compound, symmetry, case, theory, remark, vacuum work function [eV], measured
FePd, P-6m2, "(11-20) surface, 6.8 Å film", DFT (PBE), -, 4.39, -
fcc palladium, -, "(111)-oriented surface, 4.6 Å thick layer", DFT (r2SCAN), -, 5.22, work function = 5.55 eV ((111) face)
ZrTi₂O, "Cmmm, orthorhombic", "(100)-oriented surface, 9.3 Å thick layer", DFT (r2SCAN), -, 3.92, -
CuAu-type NiPt, -, "(101)-oriented surface, 17.4 Å thick layer", revPBE, -, 5.13, -
copper(I) antimonide, -, "film with its surfaces parallel to the (100) planes, ~9 Å thick, outermost Cu replaced by Li", hybrid DFT (HSE06), -, 3.96, -
FeSeS, "Pmn2₁, orthorhombic", "(100)-oriented surface, 6.9 Å thick layer", DFT (PBE), doubtful, 4.93, -
HfSeTe, P3m1, "sheet, 1 layer", DFT (LDA), -, 5.00, -
Ni₂Ag₃, "C2/m, monoclinic", "(100)-oriented surface, 7.6 Å thick layer", DFT (PBEsol), -, 4.63, -
BAlSb₂, "R3m, rhombohedral", "(112̄0)-oriented surface, 6.1 Å thick layer", DFT (PBE), -, 4.06, -
1T-titanium(IV) selenide, -, "2D slab, 3-layer slab", DFT (LDA), -, 5.59, -
Ta₂CS, -, "film with its surfaces parallel to the (112̄0) planes, slab thickness of about 8 Å, indexed in the ordered cell, C atoms nearest the surface replaced with B", DFT (PBE), -, 4.35, -
carbon, -, "2D slab, +1.5% in-plane biaxial strain", DFT (PBE), doubtful, 4.36, -
Heusler FeCo2Ge, Fm-3m, "(110) surface, 4.0 Å film", DFT (PBEsol), -, 4.74, -
TaMo₄, "Fmmm, orthorhombic", "(010)-oriented surface, 8.9 Å thick layer", DFT (LDA), -, 4.89, -
WGeSi, I4mm, "(100) surface, 4.9 Å film", DFT (PBE), -, 4.78, -
TaWO₄, "Cmmm, orthorhombic", "(010)-oriented surface, 7.1 Å thick layer", DFT (PBE), -, 5.18, -
CoNiCu, "P3m1, trigonal", "(112̄0)-oriented surface, 4.9 Å thick layer", DFT (PBE), -, 4.01, -
RuCuAl2, P4/mmm, "(110) surface, 4.3 Å film", DFT (LDA), -, 4.84, -
titanium(IV) carbide, "P6₃/mmc, hexagonal", "(101̄0)-oriented surface, 12.4 Å thick layer", DFT (LDA), -, 4.02, "TiC (Fm-3m): work function = 3.35 eV (apparent (Richardson) work function, thermionic emission)"
PdNi₅, -, "film with its surfaces parallel to the (100) planes, slab thickness ca. 8 Å, Miller indices {110} in the underlying cubic lattice, Mn substitution at the outermost Ni positions", DFT (PBE), -, 3.28, -
In2AlPSb2, Imm2, "(010) surface, 6.6 Å film", DFT (PBE), -, 4.59, -
Y₃Ru, "Pnma, orthorhombic", "(010)-oriented surface, 4.5 Å thick layer", DFT (r2SCAN), -, 2.77, -
FeNiB₂, "P2₁/m, monoclinic", "(010)-oriented surface, 4.5 Å thick layer", DFT (PBEsol), "doubtful: the k-mesh, or the interpolation on it, may be too coarse", 5.31, -
copper, -, "film with its surfaces parallel to the (0001) planes, ~10 Å thick, outermost Cu replaced by Au", DFT (r2SCAN), -, 4.88, -
TaNbN₂, "P6̄m2, hexagonal", "(112̄0)-oriented surface, 7.3 Å thick layer", DFT (PBE), -, 4.22, -
GdZnSi, "P6̄m2, hexagonal", "(112̄0)-oriented surface, 10.2 Å thick layer", DFT (PBEsol), -, 3.96, -
hafnium monosilicide, -, "film with its surfaces parallel to the (100) planes, ~10 Å thick, outermost Hf replaced by Pt", DFT (PBEsol), -, 4.92, -
CrCo2Al, Fm-3m, "(110) surface, 8.0 Å film", WC, doubtful, 4.74, -
MoReS₄, "Cm, monoclinic", "2D slab, 2-layer slab", r2SCAN+rVV10, -, 4.56, -
fluorite-type PtSn₂, "Fm3̄m, cubic", "(111)-oriented surface, 3.7 Å thick layer", AM05, -, 4.07, -
Al₃Ni, "Pm3̄m, cubic", "(111)-oriented surface, 6.7 Å thick layer", r2SCAN+rVV10, -, 4.30, -
HfRe₂, "P6₃/mmc, hexagonal", "(101̄0)-oriented surface, 13.6 Å thick layer", optB88-vdW, -, 4.31, -